Calculated properties

FeAlGe (space group P4/nmm), (001) surface, 16.4 Å film | r2SCAN meta-GGA | calculated band gap: 0.00 eV
CaIrSn₃(100) surface (space group I4mm), thickness t = 9.5 Å | r²SCAN+SOC | density of states within about 0.2 eV of the Fermi level: 0.456 states/eV per atom
WMoNbC₃ (space group Pm) | SevenNet-l3i5 (machine-learned potential) | shear modulus (Hill average): 162.3 GPa | Young's modulus (Hill average): 413.3 GPa | Poisson's ratio (Hill average): 0.273 | longitudinal speed of sound in a polycrystal: 7.020 km/s | transverse speed of sound in a polycrystal: 3.922 km/s | elastic Debye temperature: 589.5 K
BaLaNi₂As₂(11-20) surface (space group P-3m1), thickness t = 4.1 Å | r2SCAN meta-GGA | mean distance to the nearest neighbour: 2.485 Å | distance between the film's outermost nuclei: 2.476 Å | shortest distance between two atoms: 2.253 Å
D019 Fe₃Ga (space group P6₃/mmc) | DFT (PBEsol) | density of states within about 0.4 eV of the Fermi level: 0.828 states/eV per atom | spin polarisation near the Fermi level: -1.32 % | largest spin moment on one atom: 2.166 μB; vs lab value: Fe3Ga (Fm-3m): ordered moment 1.7 μB (for Fe)
PbSnSSe (space group Pm) | rVV10 | bulk modulus: 32 GPa
BaScAu (space group P4/nmm), (100) surface, 12.0 Å film | rev-vdW-DF2 | density of states within about 0.2 eV of the Fermi level: 1.494 states/eV per atom
Hf₂PdNi₃Al₂ (space group P-4m2), Fe-for-Ni substitution (Fe(Ni)) (site 2 of 3), on 1 of 12 sublattice sites | r²SCAN+rVV10 | substitution energy: 0.83 eV
Ca₂AgAu₃Ge₂S₄Se₄ (space group P2) | DFT (PBEsol) (remark: doubtful: it relaxed to a cell whose proportions differ from the given one's by over 8%) | mean electron effective mass: 0.34 m_e
Ag₄Sn₂Se₅ (space group R-3m) | HISS | density of states within about 0.4 eV of the Fermi level: 0.394 states/eV per atom
Sc₅As₄Se (space group C2/m) | r2SCAN meta-GGA | density of states within about 0.4 eV of the Fermi level: 0.223 states/eV per atom
Sn₂SeS (space group Pm) | M06-SX | onset of strong absorption (10 per μm): 1.670 eV | reflectance at 589 nm: 53.62 % | refractive index at 589 nm: 5.737 | extinction coefficient at 589 nm: 2.023 | refractive index at 193 nm: 1.061 | extinction coefficient at 193 nm: 2.270
Ca₄AsP₇ (space group Cm) | MACE-MPA-0 (machine-learned potential) | shear modulus (Hill average): 27.05 GPa | Young's modulus (Hill average): 68.00 GPa | highest zone-centre vibration of the computed cell: 304.9 cm⁻¹ | Poisson's ratio (Hill average): 0.257 | longitudinal speed of sound in a polycrystal: 5.252 km/s | transverse speed of sound in a polycrystal: 3.005 km/s
V₃Cu(010) surface (space group Cmmm), thickness t = 7.8 Å | r2SCAN meta-GGA | density of states within about 0.2 eV of the Fermi level: 1.010 states/eV per atom
Mg3N2 (space group Ia-3) | MS-PBEl | calculated widest gap near the Fermi level: 1.955 eV | calculated gap between filled and empty levels: 1.955 eV; vs lab value: band gap 2.8 eV (anti-bixbyite)
AgCu8In3 (space group P3m1), neutral Cu vacancy (site 4 of 4), 36-atom cell | r2SCAN meta-GGA | density of states within about 0.4 eV of the Fermi level: 0.319 states/eV per atom